Computed values

Crystal & Symmetry & Theory & V/N [A^3/atom] & experiment \\
\hline
double perovskite Sr2ZnOsO6 & - & DFT-r2SCAN & 12 & - \\
LuOs2Si2 & I4/mmm & DFT-r2SCAN & 16 & - \\
BaTi2O5 (barium dititanate) & Cmcm & DFT-r2SCAN & 13 & BaTi2O5 (C2): volume 12.70 Å³/atom (293 K, diffraction) \\
Gd(CN2)Cl & P2_1/m & DFT-r2SCAN & 15 & - \\
Ho2NiMnO6 & P2_1/c & r2SCAN+U & 11 & - \\
CrTiN2 & R-3m & r2SCAN+U & 9 & - \\
HfNiAl & P-62m & DFT-r2SCAN & 15 & - \\
Mg2MnF6 & P-31m & r2SCAN+U+rVV10 & 11 & - \\
Mg4CdSe5 & P3m1 & r2SCAN+rVV10 & 27 & - \\
Dy2BC & Cmcm & DFT-r2SCAN & 17 & - \\
ZnBe2S3 & Cc & DFT-r2SCAN & 16 & - \\
Sb4Te3S3 & Pmc2_1 & HSE06+D3 & 28 & - \\
La3Si6N11 & P4bm & DFT-HSE06 & 13 & volume 12.59 Å³/atom (293 K, diffraction) \\
SmTh3Sn12 & P4/mmm & DFT-r2SCAN & 27 & - \\
ZrGe2 (zirconium digermanide) & Cmcm & DFT-PBEsol & 18 & volume 17.78 Å³/atom (diffraction) \\
Ba2SnSe2S2 & Ama2 & r2SCAN+rVV10 & 31 & - \\
Zr3Fe4Ge4 & Immm & DFT-r2SCAN & 16 & - \\
BaCd2O3 & Immm & DFT-r2SCAN & 16 & - \\
Ba2PtGe3 & Fmmm & DFT-r2SCAN & 27 & - \\
cristobalite-type BAsO4 & I-4 & r2SCAN+rVV10 & 11 & volume 11.26 Å³/atom (diffraction) \\
Pr6MoO12 & R-3 & DFT-r2SCAN & 16 & - \\
Sr2Cu3Ga5 & Ibam & DFT-r2SCAN & 19 & - \\
MgNi5B2 & Immm & DFT-r2SCAN & 10 & - \\
Y7Pt3 & P6_3mc & DFT-r2SCAN & 27 & - \\
CsCl-type iron rhodium & - & DFT-r2SCAN & 13 & volume 13.41 Å³/atom (diffraction) \\
LuRuH3 & Cmcm & DFT-r2SCAN & 10 & - \\
Hf3Te2 & I4/mmm & r2SCAN+D4 & 25 & - \\
Ba2Si (dibarium silicide) & Pnma & DFT-HSE06 & 39 & - \\
AgSbSiO5 & Pnna & r2SCAN0 & 13 & - \\
Ag2Ga2TeS3 & C2 & r2SCAN+rVV10 & 23 & - \\
Al2SnTe & I-42d & r2SCAN+rVV10 & 30 & - \\
Hf2TiN3 & P-3m1 & DFT-r2SCAN & 11 & - \\